First-principles data

1. HfBe2 (P6/mmm): r2SCAN meta-GGA volume 13.1 Å³ per atom
2. BaLaTe2 (C2/m): HSE06 hybrid DFT calculated VBM–CBM gap 0.00 eV
3. Si5C (P3m1), +1.6% biaxial strain in the (0001) plane: DFT (PBEsol) min. optical phonon freq. at Γ (imag. as negative) 96.16 1/cm
4. trigonal Ga6P2AsSb3 (P3m1, no. 156), ε = +3.6% along [0001], all other strain components zero: LC-ωPBE calculated E_g (direct) 4.239 eV
5. rhombohedral YVN2 (R-3m, no. 166): PET-OMAD-S (machine-learned potential) G_VRH 154.9 GPa, modulus of elasticity (Hill average) 379.6 GPa, elastic constant C11 417.6 GPa, elastic constant C12 134.0 GPa, elastic constant C13 128.8 GPa, elastic constant C33 456.2 GPa
6. orthorhombic La4Zn4Ge2InSn (Imm2, no. 44): HSE06 hybrid DFT calculated VBM–CBM gap 0.00 eV
7. VIrPb (F-43m): DFT (PBEsol) (remark: without LO-TO splitting) highest Γ-point phonon frequency 178 1/cm
8. rhombohedral Na2SnGeBr6 (R3, no. 146): r2SCAN meta-GGA (remark: doubtful: this method may have relaxed the cell to another structure than the given one; without LO-TO splitting) highest Γ-point phonon frequency 211 1/cm
9. orthorhombic MgCd2Zn3Se6 (Pmm2, no. 25): PET-OMAD-S+D3(BJ) (machine-learned potential) min. optical phonon freq. at Γ (imag. as negative) 29.82 1/cm, average κ_L at 300 K 4.128 W/(m K), κ_l,avg (300 K, no isotope scattering) 4.226 W/(m K)
10. Ta2MnFeRu4 (I4/mmm): r2SCAN+rVV10 magnetic moment per atom 1.09 μB per atom
11. orthorhombic K5ClI4 (Immm, no. 71): MGGAC electron band mass 0.40 mₑ
12. orthorhombic Pb2Sb2O4BrCl (Amm2, no. 38): MACE-MPA-0 (machine-learned potential) transverse sound velocity v_t of the polycrystalline aggregate 1.727 km/s, Debye temperature derived from elastic moduli 210.5 K
13. In2Al3P5 (I-4m2): DFT (PBEsol) static k value 11.8
14. K2PdBr4 (I4/mmm): HSE06 hybrid DFT calculated VBM–CBM gap 2.78 eV [lab value: K2PdBr4 (P4/mmm): optical gap 1.82 eV (single crystal, 8 K, optical absorption)]
15. bcc chromium metal: PET-OMAD-S (machine-learned potential) compression modulus 247 GPa [lab value: bulk modulus 160.3 GPa (293 K)]
16. rhombohedral Na4BaBi2 (R-3m, no. 166): B3PW91 calculated E_g (direct) 0.925 eV
17. B4PAsSb2 (Amm2), -1.5% biaxial strain in the (010) plane: r2SCAN meta-GGA volume 14.9 Å³ per atom
18. tetragonal La2Pd2PSbO2 (P4mm, no. 99), constrained to the La2Pd2PAsO2 lattice: DFT (PBEsol) D(E) averaged from about 0.2 eV below to about 0.2 eV above E_F 0.410 states/eV per atom
19. ZrTiN2 (Pmmn): r2SCAN meta-GGA D(E) averaged from about 0.2 eV below to about 0.2 eV above E_F 0.378 states/eV per atom
20. 3R-MoSe2 (R3m), +2.4% biaxial strain in the (0001) plane, other dimensions held: DFT-LDA calculated E_g (direct) 1.357 eV [lab value: unstrained MoSe2 (P63/mmc): smallest direct gap 1.47 eV (single crystal, optical absorption)]
21. cubic Pd2AgZn (Fm-3m, no. 225), at a pressure of 12 GPa: HSE06 hybrid DFT (remark: without LO-TO splitting) highest Γ-point phonon frequency 224 1/cm
22. trigonal GeSi2 (P3m1, no. 156): PET-OMat-S (machine-learned potential) E_form 0.02 eV per atom
23. rhombohedral RaAsH (R3m, no. 160): r2SCAN+D3(BJ) calculated VBM–CBM gap 1.21 eV
24. tetragonal Ti3FeAl4 (P4/mmm, no. 123): PET-OMat-S (machine-learned potential) elastic constant C44 111.4 GPa, Poisson's ratio (Voigt–Reuss–Hill average) 0.245, longitudinal sound velocity v_l (polycrystalline) 7.100 km/s, transverse sound velocity v_t of the polycrystalline aggregate 4.126 km/s, Debye temperature derived from elastic moduli 550.9 K
25. InAl3P4 (P3m1): HISS calculated E_g (direct) 2.883 eV
26. rhombohedral Ba3La2Y2O9 (R3, no. 146): MACE-MPA-0 (machine-learned potential) Debye temperature derived from elastic moduli 327.1 K
27. K2HfI6 (R-3): rVV10 compression modulus 15 GPa
28. rock-salt aluminum nitride, -0.5% biaxial strain parallel to (111): PBEsol on HSE06 bands+SOC direction-averaged μ_e at 300 K 785.5 cm² V⁻¹ s⁻¹, average electron mobility in the strained plane at 300 K 727.0 cm² V⁻¹ s⁻¹, μ_n (300 K, normal to strain plane) 902.2 cm² V⁻¹ s⁻¹, directionally averaged hole mobility at 300 K 91.19 cm² V⁻¹ s⁻¹, average μ_h in the strain plane at 300 K 117.2 cm² V⁻¹ s⁻¹, 300 K hole mobility in the direction normal to the strained plane 39.20 cm² V⁻¹ s⁻¹ [lab value: unstrained AlN (P63mc): electron mobility 426 cm²/(V s); unstrained AlN (wurtzite, P63mc): hole mobility 14 cm²/(V s) (300 K, intrinsic)]
29. AlBAs2 (R3m), at 5 GPa: PBE0 calculated E_g (direct) 2.197 eV
30. cubic AuIn2 (Fm-3m, no. 225), uniaxially strained by -0.8% along [111]: AM05 D(E) averaged from about 0.2 eV below to about 0.2 eV above E_F 0.343 states/eV per atom, average band velocity magnitude at E_F 11.88 10⁵ m/s, energy relative to the unstrained structure 0.261 meV/atom, σ (uniaxial, tension positive) -0.497 GPa
31. monoclinic Ba2SrCaC4O12 (Pm, no. 6): SevenNet-l3i5+D3(BJ) (machine-learned potential) E_form -2.34 eV per atom
32. InPO4 (I41/amd): SevenNet-0+D3(BJ) (machine-learned potential) (remark: without LO-TO splitting) highest Γ-point phonon frequency 1014 1/cm